Simulation summary

formula, symmetry, system, functional, remark, electron affinity [eV], experiment
SnSb2Te4, "R-3m, #166", "freestanding sheet, 2 layers", HSE06 hybrid DFT, -, 4.31, -
2H-tungsten ditelluride, -, "freestanding sheet, 1 layer", DFT-LDA, -, 3.73, -
Sn3PbO4, -, "point defect V_Pb⁰ in a sheet, 32-atom cell", HSE06@PBE, doubtful, 4.23, -
monoclinic indium monoselenide, -, "freestanding sheet, 1 layer", HSE06@PBE, -, 3.44, "InSe (layered, R3m): electron affinity 4.45 eV (few layers)"
Ge2ScSbTe5, "Cm, #8", "(010) facet, 8.9 Å film", DFT (PBE), -, 4.33, -
orthorhombic germanium monosulfide, -, "freestanding sheet, 3 layers", r2SCAN meta-GGA, -, 3.53, GeS (Pnma): electron affinity 4.11 eV (photoemission ionisation energy minus band gap)
InCu3O2, "R-3m, #166", "(0001) facet, 9.8 Å film", DFT (PBE), -, 4.24, -
Mg4ZnO5, "C2/m, #12", "(100) facet, 17.2 Å film", DFT (PBEsol), -, 4.03, -
MgCd4Se3Te2, "R3m, #160", "(11-20) facet, 8.8 Å film", DFT (PBEsol), -, 4.08, -
Ga2NAs, Pmn21, "(100) surface, 5.4 Å film", DFT (PBEsol), -, 4.32, -
α-SnS, Pnma, "sheet, 1 layer", DFT-LDA, -, 3.48, "SnS (Pnma): electron affinity 3.65 eV (single crystal, 300 K, XPS and IPES)"
zirconium silicate, -, "film, in (001) orientation,, about 13 Å thick", DFT (PBEsol), -, 3.32, -
hexagonal diamond silicon, -, "(11-20) facet, 3.8 Å film, hydrogen-capped", PBE0@PBE, -, 1.90, -
hafnium titanate, "P-421m, #113", "(100) facet, 9.5 Å film", DFT (PBE), -, 4.61, -
GeSiO4, "Cmmm, #65", "(100) facet, 6.1 Å film", HSE06@PBE, -, 4.66, -
silicon carbide, "P63/mmc, #194", "(10-10) facet, 5.0 Å film", r2SCAN+rVV10, -, 5.74, "SiC (4H, P63mc): electron affinity 3.7 eV (approximate)"
zinc thiogallate, "R-3m, #166", "freestanding sheet, 2 layers", HSEsol, -, 3.79, -
GaAlN2, -, "(100) film, about 10 Å thick ({11-20} on the underlying hexagonal axes)", DFT (PBEsol), -, 3.51, -
Sr2CaF6, "P-3m1, #164", "(11-20) facet, 7.9 Å film", PBE+D4, -, 0.93, -
MgSiN2, R-3m, "(11-20) surface, 4.2 Å film", DFT (PBEsol), -, 3.54, -
lead selenide, "Cmcm, #63", "freestanding sheet, 1 layer", DFT-LDA, -, 3.40, PbSe (Fm-3m): electron affinity 4.2 eV
2H-tin disulfide, -, "freestanding sheet, 2 layers", HSE06@PBE, -, 4.96, "SnS2 (P-3m1): electron affinity 4.16 eV (single crystal, 300 K, slight surface contamination, possible band bending, XPS and IPES)"
InGaSeTe, "R3m, #160", "freestanding sheet, 2 layers", PBE+D3(BJ), doubtful, 4.57, -
In2AlP2Sb, "Imm2, #44", "(010) facet, 8.5 Å film", DFT (PBE), -, 4.02, -